Simulation summary

formula, space group, case, theory, remark, result, expt.
HfTi2Se6, -, 2D form, PBEsol, -, calculated energy separation between the highest filled and lowest empty states 0.000 eV, -
ScLuAl2O6, "P-3m1, trigonal", "F dopant on an O site (F(O)) (site 1 of 3), 1 in 18", r²SCAN, -, lattice parameter a 3.307 Å; cell parameter along the c axis 11.54 Å; average distance from the dopant site to its nearest neighbor 1.885 Å; relative change in volume per atom 1.121 %, -
IrPtGe2 (1 0 0) surface, "Pmn21, orthorhombic", 7.4 Å film, PBEsol, -, surface formation energy 1.75 J/m2, -
Bi4TeSe5, "R3m, rhombohedral", -, PBE+D3(BJ), -, volumetric mass density 7.791 g/cc; nearest-neighbor distance averaged over all atoms 2.941 Å; lattice parameter a 4.190 Å; cell parameter along the c axis 57.13 Å; avg. distance from Te to its 3 NNs 3.024 Å; avg. distance from Se to its 3 NNs 2.948 Å, -
KPb3, Pm-3m, -, PBEsol, doubtful, density of states N(E) averaged over approximately EF ± 0.4 eV 0.457 states/eV per atom, -
H4MgZnO4, "C2/m, monoclinic", -, r²SCAN, doubtful: it includes the strain energy of another functional's geometry, alloy formation enthalpy from the P-3m1 parent compounds H2ZnO2 and H2MgO2 -1.183 meV/atom, -
Cu3SSe2, "Cmcm, orthorhombic", -, PBE+D3(BJ), -, density of states N(E) averaged over approximately EF ± 0.4 eV 0.366 states/eV per atom, -
MgZnO2 (1 1 0) surface, "P4/mmm, tetragonal", 12.6 Å film, r²SCAN, doubtful: it includes the strain energy of another functional's geometry, surface formation energy 0.88 J/m2, -
SnGe3, R3m, -, PET-OMat-S (machine-learned potential), -, average volume per atom 27.1 A^3/atom, -
GaAlO3, "R32, rhombohedral", -, r2SCAN+D4, -, electron effective mass 0.34 m0, -
Ba2AgSb, Fm-3m, "(110) surface, 14.8 Å film", HSE06@PBE, -, EA 2.49 eV, -
Si5CGe4 (1 0 0) surface, "Imm2, orthorhombic", 5.6 Å film, PBEsol, -, nearest-neighbor distance averaged over all atoms 2.183 Å; slab thickness d between the centres of the outermost atoms 4.675 Å; shortest interatomic distance 1.792 Å, -
CsRbBa2I6, Pmn21, -, LDA, doubtful: it includes the strain energy of another functional's geometry, alloy formation enthalpy from the Pnma parent compounds CsBaI3 and RbBaI3 0.540 meV/atom, -
Be3CdS2Te2, R3m, "neutral Cd vacancy, 32-atom cell", WC, doubtful, cell spin magnetic moment 0.208 Bohr magnetons; highest spin magnetic moment among all atomic sites 0.060 Bohr magnetons, -
MnGa, -, "film with its surfaces parallel to the (101) planes, about 9 Å thick ({111} on the underlying cubic axes), with Sn for the outermost Ga", PBE, -, magnetization M 1.30 μB per atom, -
TiGeSi, Fdd2, "(110) surface, 6.4 Å film", r²SCAN, -, surface formation energy 1.71 J/m2, -
Ge2SSe, P21/m, "sheet, 2 layers", rev-vdW-DF2, -, calculated band gap Eg 1.14 eV, "bulk Ge2SSe (alloy, Pnma): band gap 1.28 eV (optical absorption)"
beta-silicon nitride (0001) surface, -, 7.3 Å film, PBE+D3(BJ), doubtful: it includes the strain energy of another functional's geometry, surface formation energy 3.06 J/m2, "Si3N4 (phase not stated): mean surface energy 1.8 J/m² (powder, clean, not oxidised)"
ilmenite-type magnesium metastannate (11-20) surface, -, 5.3 Å film, LDA, -, EA 5.17 eV, -
In2Ga2AlP4As, Cm, -, GFN1-xTB (tight binding), -, transverse wave speed cT in a polycrystalline solid 2.746 km/s; Debye temperature derived from elastic moduli 319.0 K, -
FeCl2, R-3m, "sheet, 4 layers", PBE, -, magnetization M 1.33 μB per atom, -
WMoO6, "P4mm, tetragonal", "neutral W vacancy (V(W)), 32-atom cell", PBE, doubtful, cell spin magnetic moment 0.015 Bohr magnetons; highest spin magnetic moment among all atomic sites 0.001 Bohr magnetons, -
CoPdGe2 (0 0 1) surface, "P21, monoclinic", 4.9 Å film, LDA, -, density of states N(E) averaged over approximately EF ± 0.2 eV 0.718 states/eV per atom, -
Al2SeS (1 0 0) surface, "Pmn21, orthorhombic", 7.5 Å film, r²SCAN, doubtful: it includes the strain energy of another functional's geometry, surface formation energy 0.65 J/m2, -
YPt2Si2 (1 0 0) surface, "P4/nmm, tetragonal", 4.2 Å film, rev-vdW-DF2, -, calculated band gap Eg 0.00 eV, "bulk YPt2Si2 (P4/nmm): band gap 0 eV (a metal, no gap)"
In2Ga3AlSbAs5, Cm, "Cd substituting for In (next to 2 As and 2 Sb), 1 in 6", PBEsol, doubtful, ΔE_sub 0.17 eV, -
Al2Cl5F, -, 2D form, HSE06@PBE, doubtful, valence band maximum below the vacuum level 8.72 eV, -
Sb4STe5, "P-1, triclinic", -, HSE06, "doubtful: the step to a band edge, which was taken from another method's bands, may not hold here", calculated band gap Eg 0.00 eV, -
CuAgIn2Se4, "I-4, tetragonal", -, PBE, -, formation energy -0.43 eV/atom, -
W2Se3Te, "P-3m1, trigonal", -, rev-vdW-DF2, -, lattice parameter a 3.359 Å; cell parameter along the c axis 26.72 Å, -
simple cubic Ge, Pm-3m, "neutral N interstitial, 32-atom cell, from the pure elements", MACE-MPA-0 (machine-learned potential), -, defect formation enthalpy ΔHf 2.70 eV, -
SnHfO4 (1 1 0) surface, "I41md, tetragonal", 9.7 Å film, revTPSS, doubtful: it includes the strain energy of another functional's geometry, surface formation energy 1.34 J/m2, -